{"compound": "GdVO4", "space_group": "I41/amd", "observed": "bulk modulus = 114.6 GPa (powder, ultrasonic measurements)", "method": "RPBE", "bulk modulus K [GPa]": 106}